Calculated properties

At the r2SCAN+rVV10 level, orthorhombic PbSiC2 (Pmm2) (P = 2 GPa) shows a cell length a of 2.663 Å, a unit-cell edge length b of 3.113 Å, a c-axis length of 7.296 Å, a crystallographic density D_x of 7.120 g/cm3, an average nearest-neighbor distance of 1.884 Å and a shortest Pb nearest-neighbour distance of 2.517 Å. According to PBEsol, trigonal HfTi3Si2C6 (P3m1) ([11-20] axis strained uniaxially by +2.4%) has a cell length a of 3.276 Å, a c-axis length of 16.02 Å, a crystallographic density D_x of 4.947 g/cm3, an average nearest-neighbor distance of 1.967 Å, a shortest Si nearest-neighbour distance of 1.857 Å and a distance from Si to its farthest first-shell neighbor of 1.991 Å. According to PBEsol, Cd2ZnS2Se (P3m1) has a cell length a of 4.048 Å, a c-axis length of 10.07 Å, a crystallographic density D_x of 5.035 g/cm3, an average nearest-neighbor distance of 2.462 Å, a shortest Zn nearest-neighbour distance of 2.423 Å and a distance from Zn to its farthest first-shell neighbor of 2.431 Å. At the HSE06 level, SrPbMo2O8 (I-4) (+0.8% uniaxial strain along [001]) shows a cell length a of 5.438 Å, a c-axis length of 12.20 Å, a crystallographic density D_x of 5.659 g/cm3, an average nearest-neighbor distance of 1.908 Å, a shortest Pb nearest-neighbour distance of 2.639 Å and a distance from Pb to its farthest first-shell neighbor of 2.652 Å. At the r²SCAN level, monoclinic Cu2ZnGeTe3Se (Cm) (P1 atomic arrangement with 50% mixed pairs) shows a cell length a of 8.397 Å, a unit-cell edge length b of 8.357 Å, a c-axis length of 7.226 Å, a crystallographic density D_x of 5.849 g/cm3 and an average nearest-neighbor distance of 2.480 Å. According to PBEsol, monoclinic Ag2GeS3 (Cc) (+1.5% (001) biaxial strain) has a cell length a of 6.802 Å, a unit-cell edge length b of 12.28 Å, a c-axis length of 6.580 Å, a crystallographic density D_x of 4.866 g/cm3, an average nearest-neighbor distance of 2.321 Å and a shortest Ag nearest-neighbour distance of 2.484 Å. In experiments on unstrained Ag2GeS3 (orthorhombic, Cmc21), the density is 4.828 g/cm³ (calculated from lattice parameters, X-ray). According to r²SCAN, monoclinic La4CuO7 (C2/m) has a cell length a of 13.34 Å, a unit-cell edge length b of 4.050 Å, a c-axis length of 9.204 Å, a crystallographic density D_x of 6.684 g/cm3, an average nearest-neighbor distance of 2.200 Å and an interaxial angle β in the conventional cell of 133.1 degrees. At the r²SCAN level, NbV7B8 (C2) (+3% biaxial strain in the (001) plane) shows a cell length a of 4.404 Å, a unit-cell edge length b of 16.78 Å, a c-axis length of 4.237 Å, a crystallographic density D_x of 5.687 g/cm3, an average nearest-neighbor distance of 2.032 Å and a shortest Nb nearest-neighbour distance of 2.282 Å. At the r²SCAN level, Zr2Ta2C3 (C2/m) shows a cell length a of 10.98 Å, a unit-cell edge length b of 3.259 Å, a c-axis length of 5.527 Å, a crystallographic density D_x of 10.07 g/cm3, an average nearest-neighbor distance of 2.202 Å and an interaxial angle β in the conventional cell of 104.6 degrees. According to r²SCAN, orthorhombic TiMoGe (Pnma) ([010] axis strained uniaxially by -1%) has a cell length a of 6.816 Å, a unit-cell edge length b of 3.364 Å, a c-axis length of 8.243 Å, a crystallographic density D_x of 7.608 g/cm3, an average nearest-neighbor distance of 2.564 Å and a shortest Ge nearest-neighbour distance of 2.525 Å. At the r²SCAN level, Ag3NO3Se (R3c) (+0.5% uniaxial strain along [1-100]) shows a cell length a of 8.482 Å, a c-axis length of 11.55 Å, a crystallographic density D_x of 6.460 g/cm3, an average nearest-neighbor distance of 1.866 Å, a shortest Ag nearest-neighbour distance of 2.150 Å and a distance from Ag to its farthest first-shell neighbor of 2.182 Å. As measured, unstrained Ag3NO3Se (α, R3c) has a = 8.462, c = 11.372 Å. According to r²SCAN, luzonite Cu3AsS4 (P = 3 GPa) has a cell length a of 5.200 Å, a c-axis length of 10.36 Å, a crystallographic density D_x of 4.670 g/cm3, an average nearest-neighbor distance of 2.242 Å, a shortest S nearest-neighbour distance of 2.236 Å and a distance from S to its farthest first-shell neighbor of 2.271 Å. When Cu3AsS4 (luzonite, I-42m) at ambient pressure is measured, a = 5.29, c = 10.465 Å (synthetic) and the density is 4.4 g/cm³. According to PBEsol, cubic MnHg3Se4 (P-43m) (+1% (111) biaxial strain) has a cell length a of 6.064 Å, a crystallographic density D_x of 7.244 g/cm3, an average nearest-neighbor distance of 2.563 Å, a shortest Mn nearest-neighbour distance of 2.497 Å, a distance from Mn to its farthest first-shell neighbor of 2.504 Å and a strain component in the direction normal to (111) of -0.973 %. At the HSE06 level, monoclinic WAlO4 (C2/m) (+1% (100) biaxial strain) shows a cell length a of 9.017 Å, a unit-cell edge length b of 5.771 Å, a c-axis length of 4.602 Å, a crystallographic density D_x of 7.628 g/cm3, an average nearest-neighbor distance of 1.902 Å and a shortest W nearest-neighbour distance of 1.905 Å. When WAlO4 (C2/m) is measured, a = 9.069, b = 5.705, c = 4.541 Å (X-ray diffraction, on the paper's own axes). When unstrained WAlO4 (C2/m) is measured, the density is 7.69 g/cm³ (single crystal). At the HSE06 level, rhombohedral K2CdSnI6 (R3) (-1% (0001) biaxial strain) shows a cell length a of 8.321 Å, a c-axis length of 21.50 Å, a crystallographic density D_x of 4.138 g/cm3, an average nearest-neighbor distance of 3.116 Å, a shortest Cd nearest-neighbour distance of 2.941 Å and a distance from Cd to its farthest first-shell neighbor of 3.112 Å. According to r²SCAN, tetragonal HgInGa4Se8 (P-42m) (+0.5% (001) biaxial strain) has a cell length a of 5.656 Å, a c-axis length of 11.73 Å, a crystallographic density D_x of 5.427 g/cm3, an average nearest-neighbor distance of 2.492 Å, a shortest Se nearest-neighbour distance of 2.450 Å and a distance from Se to its farthest first-shell neighbor of 2.680 Å. At the HSE06 level, orthorhombic CdP2 shows a cell length a of 9.940 Å, a unit-cell edge length b of 5.438 Å, a c-axis length of 5.200 Å, a crystallographic density D_x of 4.120 g/cm3, an average nearest-neighbor distance of 2.297 Å and a shortest Cd nearest-neighbour distance of 2.562 Å. Experiment gives it a = 9.9, b = 5.408, c = 5.171 Å (diffraction, on the paper's own axes) and a density of 4.19 g/cm³ (α, single crystal, directly measured density). At the PBEsol level, rhombohedral TlIF6 (R-3m) shows a cell length a of 5.699 Å, a c-axis length of 16.04 Å, a crystallographic density D_x of 4.917 g/cm3 and an average nearest-neighbor distance of 2.154 Å. According to r2SCAN+rVV10, NiN4H6O4 (C2/m) (at 2 GPa) has a cell length a of 6.182 Å, a unit-cell edge length b of 8.392 Å, a c-axis length of 4.603 Å, a crystallographic density D_x of 2.578 g/cm3, an average nearest-neighbor distance of 1.170 Å and a shortest Ni nearest-neighbour distance of 1.884 Å. At the r²SCAN level, Ga4NP3 (P3m1) (+2% uniaxial strain along [1-100]) shows a cell length a of 3.745 Å, a c-axis length of 12.12 Å, a crystallographic density D_x of 4.412 g/cm3, an average nearest-neighbor distance of 2.204 Å, a shortest N nearest-neighbour distance of 1.960 Å and a distance from N to its farthest first-shell neighbor of 2.294 Å. According to r²SCAN, monoclinic Co4Ge (C2/c) (FM ordering) has a cell length a of 4.694 Å, a unit-cell edge length b of 11.49 Å, a c-axis length of 4.747 Å, a crystallographic density D_x of 9.027 g/cm3, an average nearest-neighbor distance of 2.359 Å and an interaxial angle β in the conventional cell of 117.7 degrees. According to r2SCAN+D3(BJ), orthorhombic C2H6Cl5SeTa (Cmc21) has a cell length a of 8.037 Å, a unit-cell edge length b of 11.89 Å, a c-axis length of 10.79 Å, a crystallographic density D_x of 3.008 g/cm3, an average nearest-neighbor distance of 1.636 Å and a shortest H nearest-neighbour distance of 1.085 Å. According to r²SCAN, monoclinic CrV3P4 (Pm) (+2% (001) biaxial strain) has a cell length a of 5.545 Å, a unit-cell edge length b of 3.217 Å, a c-axis length of 5.981 Å, a crystallographic density D_x of 5.116 g/cm3, an average nearest-neighbor distance of 2.324 Å and a shortest P nearest-neighbour distance of 2.299 Å. According to PBEsol, NaHgSe (C2/m) (-1% uniaxial strain along [001]) has a cell length a of 7.350 Å, a unit-cell edge length b of 5.373 Å, a c-axis length of 8.323 Å, a crystallographic density D_x of 6.126 g/cm3, an average nearest-neighbor distance of 2.631 Å and a shortest Hg nearest-neighbour distance of 2.510 Å. According to PBEsol, monoclinic Co4PtNi3 (C2/m) has a cell length a of 16.86 Å, a unit-cell edge length b of 2.537 Å, a c-axis length of 4.303 Å, a crystallographic density D_x of 11.32 g/cm3, an average nearest-neighbor distance of 2.458 Å and an interaxial angle β in the conventional cell of 104.8 degrees. According to PBEsol, tetragonal Fe5Pt3 (I-4m2) (P = 3 GPa) has a cell length a of 3.697 Å, a c-axis length of 14.93 Å, a crystallographic density D_x of 14.07 g/cm3, an average nearest-neighbor distance of 2.578 Å, a shortest Pt nearest-neighbour distance of 2.569 Å and a distance from Pt to its farthest first-shell neighbor of 2.677 Å. According to r²SCAN, B2 SnTe (P = 4 GPa) has a cell length a of 3.781 Å, a crystallographic density D_x of 7.565 g/cm3, an average nearest-neighbor distance of 3.275 Å, a shortest Te nearest-neighbour distance of 3.275 Å, a distance from Te to its farthest first-shell neighbor of 3.275 Å and a ΔV/V_0 of -7.644 %. Experiment gives SnTe (cubic, Fm-3m) at ambient pressure a density of 6.45 g/cm³. According to r²SCAN, orthorhombic Pb5Sn2Te7 (Immm) (Immm atomic arrangement with 48% mixed pairs) has a cell length a of 4.589 Å, a unit-cell edge length b of 6.490 Å, a c-axis length of 32.14 Å, a crystallographic density D_x of 7.518 g/cm3 and an average nearest-neighbor distance of 3.225 Å. At the r²SCAN level, Ca2ZrS2Se2 (I4/mmm) (at 3 GPa) shows a cell length a of 4.839 Å, a c-axis length of 14.85 Å, a crystallographic density D_x of 3.757 g/cm3, an average nearest-neighbor distance of 2.587 Å, a shortest Ca nearest-neighbour distance of 2.786 Å and a distance from Ca to its farthest first-shell neighbor of 3.480 Å. According to PBEsol, hexagonal FeGe (P6/mmm) has a cell length a of 4.913 Å, a c-axis length of 3.989 Å, a crystallographic density D_x of 7.673 g/cm3, an average nearest-neighbor distance of 2.449 Å, a shortest Ge nearest-neighbour distance of 2.448 Å and a distance from Ge to its farthest first-shell neighbor of 2.457 Å. In the lab, it shows a = 4.993, c = 4.053 Å (B35 (CoSn-type) kagome, single crystal, 270 K, synchrotron single-crystal XRD). At the r²SCAN level, orthorhombic YTiAu6 (Pmm2) shows a cell length a of 4.817 Å, a unit-cell edge length b of 6.151 Å, a c-axis length of 4.952 Å, a crystallographic density D_x of 14.92 g/cm3 and an average nearest-neighbor distance of 2.835 Å. According to r²SCAN, rhombohedral Hf2Sn2C3O (R-3m) (P = 15 GPa) has a cell length a of 3.262 Å, a c-axis length of 32.02 Å, a crystallographic density D_x of 10.91 g/cm3, an average nearest-neighbor distance of 2.251 Å and a mean Sn-site bond distance (CN = 6) of 2.303 Å.